DFT (PBEsol) gives Cd2HgS2Te (P3m1) a volume per atom of 28 A^3/atom.
DFT (LDA) predicts that cubic ZrO₂ (external pressure of 16 GPa) has a volume per atom of 10 A^3/atom. When ZrO2 (Fm-3m) at ambient pressure is measured, the volume is 11.34 Å³/atom (diffraction).